{"compound": "AuCu3-type YIn3", "space_group": "Pm-3m", "method": "SevenNet-0 (machine-learned potential)", "bulk modulus B [GPa]": 52}
{"compound": "ZnMg2Li", "space_group": "Fm-3m", "system": "at the lattice parameters of LiMg2Hg", "method": "DFT-PBE", "bulk modulus B [GPa]": 29}
{"compound": "CaTiO3", "space_group": "Pm-3m", "system": "on the lattice of SrTiO3", "method": "PW91", "bulk modulus B [GPa]": 149, "experiment": "unstrained CaTiO3 (Pnma): bulk modulus 179 GPa"}
{"compound": "rock-salt YN", "space_group": "Fm-3m", "method": "DFT-PBE", "bulk modulus B [GPa]": 160}
{"compound": "rock-salt TiC", "space_group": "Fm-3m", "method": "MACE-MPA-0 (machine-learned potential)", "bulk modulus B [GPa]": 275, "experiment": "bulk modulus 242 GPa (NaCl structure, from elastic constants)"}
{"compound": "SnLi2TeO6", "space_group": "R3", "method": "SevenNet-l3i5 (machine-learned potential)", "bulk modulus B [GPa]": 122}
{"compound": "CoSi", "space_group": "P63/mmc", "method": "GFN1-xTB (tight binding)", "bulk modulus B [GPa]": 183, "experiment": "CoSi (P213): bulk modulus 207 GPa"}
{"compound": "B2 MnV", "method": "CHGNet 0.3.0 (machine-learned potential)", "bulk modulus B [GPa]": 193}
{"compound": "AlScO3", "space_group": "R3", "system": "R3 site ordering, fraction of unlike pairs = 50%", "method": "rigid-ion Morse (force field)", "bulk modulus B [GPa]": 236, "experiment": "AlScO3 (Pnma): bulk modulus 218 GPa (isothermal equation of state from diffraction to 5.2 GPa)"}
{"compound": "GaVCSn", "space_group": "P3m1", "method": "PET-OMat-S (machine-learned potential)", "bulk modulus B [GPa]": 90}
{"compound": "NiPtCoFe", "space_group": "P4mm", "method": "EAM (force field)", "bulk modulus B [GPa]": 214}
{"compound": "TiTaO4", "space_group": "I-4m2", "method": "CHGNet 0.3.0 (machine-learned potential)", "bulk modulus B [GPa]": 113}
{"compound": "fcc Pt", "method": "DFT-PBE", "bulk modulus B [GPa]": 246, "experiment": "bulk modulus 276 GPa (fcc, 298 K, annealed)"}
{"compound": "half-Heusler VRuSb", "space_group": "F-43m", "method": "r²SCAN+SOC", "bulk modulus B [GPa]": 176}
{"compound": "Ga4AlSb5", "space_group": "I-4", "method": "PET-OMat-S (machine-learned potential)", "bulk modulus B [GPa]": 47}
{"compound": "ordered AuAl1.25Ga0.75", "space_group": "P-42m", "system": "P-42m site ordering, fraction of unlike pairs = 58%", "method": "MACE-MPA-0 (machine-learned potential)", "bulk modulus B [GPa]": 91}